Computed values

Sr2Ni2SiGe in Pmm2, iron substituting for nickel (Fe_Ni) (next to 2 Ge and 1 Si), 12.5% Fe
functional: PBEsol
lattice constant a: 4.002 Å
lattice constant b: 4.632 Å
lattice constant c: 6.918 Å
mean distance from the doped site to its 3 nearest neighbours: 2.334 Å
change in volume per atom: 0.321 %

TiBe3 in Immm
functional: PBE
mean distance from Ti to its 12 nearest neighbours: 2.558 Å

In4Br3Cl, nanosheet
functional: PBEsol
ionization potential: 4.74 eV

Ta2O5, (010) film, about 13 Å thick, with Se for the outermost O
functional: PBE
density of states within about 0.2 eV of the Fermi level: 0.381 states/eV per atom

IrCu5Al6 in Pmmm, gold substituting for copper (Au_Cu) (next to 8 Al, 5 Cu and 1 Ir), 1 in 10
functional: PBEsol
lattice constant a: 2.970 Å
lattice constant b: 6.038 Å
lattice constant c: 8.847 Å
mean distance from the doped site to its 14 nearest neighbours: 2.798 Å
change in volume per atom: 1.985 %

TiMo2Co2Si3 in Cmcm
functional: PBE
density of states within about 0.4 eV of the Fermi level: 0.521 states/eV per atom

NaLiH4N2 in Fdd2
functional: PBE+D3(BJ)
mean electronic relative permittivity: 2.727
long-wavelength refractive index (mean over directions): 1.651

SnSi5 in C2/m
functional: LDA
bulk modulus: 83 GPa

Pt3TeSSe4 in Cm, neutral platinum vacancy (V_Pt) (next to 1 S, 3 Se and 2 Te), 27-atom cell, from the pure elements
functional: r2SCAN+D3(BJ)
remark: doubtful: the cell, or its vacuum, may be too small for this result
formation energy: 2.02 eV

Ta3NbN4O4 in Cm
functional: PBEsol
remark: doubtful
mean electron effective mass: 0.88 electron masses

Ge2SiN4 in P21/m, neutral silicon on the germanium site (Si_Ge) (site 1 of 2), 28-atom cell, from the pure elements
functional: r2SCAN
formation energy: -2.55 eV

NbSn2S4Se2 in Cm, sheet, 1 layer
functional: PBE+D3(BJ)
cleavage energy: 0.36 J/m²

ZrTi2N3 in C2/m, molybdenum substituting for zirconium (Mo_Zr), 1 in 5
functional: PBE
lattice constant a: 5.346 Å
lattice constant b: 9.253 Å
lattice constant c: 3.081 Å
mean distance from the doped site to its 6 nearest neighbours: 2.214 Å
change in volume per atom: -1.417 %

Sb2S2BrI, selenium substituting for iodine (Se_I) in a sheet, 16.7% Se
functional: PBE
remark: doubtful
electron affinity: 5.34 eV

Cs2MnH3F3 in Fmm2
functional: PBEsol
remark: doubtful
largest spin moment on one atom: 2.127 μB

LaLuCO in R3m, neutral lanthanum vacancy (V_La), 28-atom cell, from the pure elements
functional: PBEsol
formation energy: 4.94 eV

TaNbP2 in Imm2, (010) surface plane, 8.4 Å film
functional: PBE
surface energy: 2.73 J/m²

GaAl4P5 in Imm2, (100) surface plane, 3.9 Å film
functional: revPBE+D3(BJ)
remark: doubtful: it includes the strain energy of another functional's geometry
surface energy: 1.07 J/m²

Cd3Hg3SSe5 in P3m1, neutral sulfur on the mercury site (S_Hg) (site 2 of 3), 36-atom cell, from the pure elements
functional: r2SCAN
formation energy: 2.23 eV

AlIn7Ga4Te2Se10, nanosheet
functional: PBEsol
remark: doubtful
electron affinity: 4.29 eV

body-centered cubic Mo, (001) surface plane, 7.9 Å film
functional: PBE
surface energy: 3.34 J/m²
lab value: Mo (Im-3m): mean surface energy 1.96 J/m² (solid-vapor, at the melting point)

Cs2PbGeCl6 in Fm-3m
functional: PBEsol
remark: doubtful: the cell and its end members may not have kept one structure
energy of mixing from CsGeCl3 and CsPbCl3 in the R3m structure: 3.687 meV/atom

BeHgZn2Te4 in Pm
functional: PBEsol
lattice constant a: 7.047 Å
lattice constant b: 4.267 Å
lattice constant c: 7.423 Å

Ca4BiAs in I4mm, phosphorus substituting for arsenic (P_As), 1 in 5
functional: PBEsol
substitution energy: 0.22 eV

MoSTe in R3m
functional: LDA
volume: 19.9 Å³ per atom

VMn3O8 in R-3m
functional: PBE
net magnetic moment: 0.83 μB per atom

WMoS2Te2 in Cm, nanosheet, 2 layers
functional: rVV10
ionization potential: 5.05 eV

SnGeBi4Se4Te4, neutral tin on the bismuth site (Sn_Bi) (site 2 of 4) in a sheet, 28-atom cell, from the pure elements
functional: PBE+D3(BJ)
remark: doubtful: it includes the strain energy of another functional's geometry
formation energy: -0.13 eV

NbAl12 in Im-3, gallium substituting for aluminum (Ga_Al), 1 in 24
functional: PBEsol
density of states within about 0.4 eV of the Fermi level: 0.460 states/eV per atom

Sb2SeTe2 in R3m
functional: HSE06@PBE
calculated band gap: 0.23 eV
lab value: Sb2SeTe2 (alloy, R-3m): band gap 0.24 eV (300 K, infrared transmission)

Ti3WAl8 in Amm2, neutral aluminum on the titanium site (Al_Ti) (site 3 of 3), 36-atom cell
functional: r2SCAN
density of states within about 0.4 eV of the Fermi level: 0.471 states/eV per atom

Zr4CN3 in Pm-3m
functional: PBE
formation energy: -1.76 eV per atom